Q: What does PBE+SOC give for InN [P63/mmc]?
A: The atomic volume is 13.8 Å3/atom.
In the lab, InN (P63mc) shows a volume of 15.39 Å³/atom (diffraction).

Task: estimate the r2SCAN result for ZrCo3B2 [P6/mmm].
Answer: atomic volume 10.1 Å3/atom
In the lab, it shows a volume of 10.39 Å³/atom (diffraction).

Task: estimate the SevenNet-l3i5 (machine-learned potential) result for cubic Pb2MgTeO6 [Fm-3m].
Answer: atomic volume 13.2 Å3/atom
In experiments on Pb2MgTeO6 (Fm-3m), the volume is 12.72 Å³/atom (diffraction).

Task: estimate the PBEsol result for orthorhombic iron digermanide (FeGe2) [Fmmm] (biaxially strained by -2% in the (110) plane).
Answer: atomic volume 13.4 Å3/atom

Task: estimate the Stillinger-Weber (force field) result for rhombohedral Zn2CdS3 [R3] (biaxially strained by -1% in the (0001) plane).
Answer: atomic volume 21.2 Å3/atom

Task: estimate the PBE result for ReO3-type tungsten trioxide.
Answer: atomic volume 14.0 Å3/atom
When WO3 (P21/c) is measured, the volume is 13.22 Å³/atom (diffraction).

Task: estimate the MACE-MPA-0 (machine-learned potential) result for hcp Co [P63/mmc].
Answer: atomic volume 10.9 Å3/atom
In the lab, it shows a volume of 11.08 Å³/atom (diffraction).

Q: What does PBEsol give for orthorhombic niobium pentoxide (Nb2O5) [Cmmm]?
A: The atomic volume is 13.6 Å3/atom.
When Nb2O5 (C2/c) is measured, the volume is 11.91 Å³/atom (diffraction).

Task: estimate the r2SCAN result for TaNbC2 [R-3m].
Answer: atomic volume 11.2 Å3/atom

Task: estimate the LDA result for trigonal ordered Sc0.5Ga0.5N [P3m1] (biaxially strained by +4.5% in the (11-20) plane).
Answer: atomic volume 13.2 Å3/atom

Task: estimate the PBE+U result for monoclinic CoCr3Li3O8 [C2/m].
Answer: atomic volume 9.6 Å3/atom

Q: What does PBE give for Sr2HfZrO6 [I4/m] (-3% biaxial strain in the (110) plane)?
A: The atomic volume is 13.5 Å3/atom.

Q: What does vdW-DF-cx give for trigonal SnAuAg2 [P3m1] (biaxially strained by +1% in the (0001) plane)?
A: The atomic volume is 19.4 Å3/atom.

Q: What does PET-MAD-S 1.6 (machine-learned potential) give for trigonal ordered Mg0.25Zn0.75O [P3m1] (biaxially strained by +0.5% in the (0001) plane)?
A: The atomic volume is 11.9 Å3/atom.

Task: estimate the PBE result for orthorhombic CrMo2TiB4 [Amm2] (biaxially strained by +1% in the (100) plane).
Answer: atomic volume 10.0 Å3/atom

Q: What does PET-OMat-S (machine-learned potential) give for TaRuCoTi [P4mm]?
A: The atomic volume is 14.7 Å3/atom.